Pb₄SSe₂Te [Cm, No. 8], uniaxial strain ∥ [001]: -1% by HISS+SOC (remark: doubtful: the k-points may have missed a band edge, or a crossing of bands) -> computed electronic band gap 0.78 eV
AsCuZn [P6₃mc, No. 186], +1.6% biaxial strain parallel to (11-20) by PBEsol -> computed electronic band gap 0.00 eV
AsIn₃N₂ [Cmc2₁, No. 36] by r²SCAN (remark: doubtful: the gap is so narrow that the bands may be crossed or inverted) -> computed electronic band gap 0.13 eV
BeS₂Zn [P3m1, No. 156], uniaxial [1-100] strain of -3%, laterally clamped by HSE06 -> computed electronic band gap 3.90 eV
CaLi [Pm-3m] by GW (G0W0@PBEsol) -> computed electronic band gap 0.00 eV
InAl3As2Sb2 [Pm] by PBEsol -> computed electronic band gap 0.61 eV
vacancy-ordered double perovskite cesium hexaiodotellurate(IV) by HSE06 -> computed electronic band gap 2.06 eV [measured: optical gap 1.52 eV (optical)]
BaBi₂Mn₂ [I4/mmm, No. 139], under 2 GPa pressure by HISS -> computed electronic band gap 0.72 eV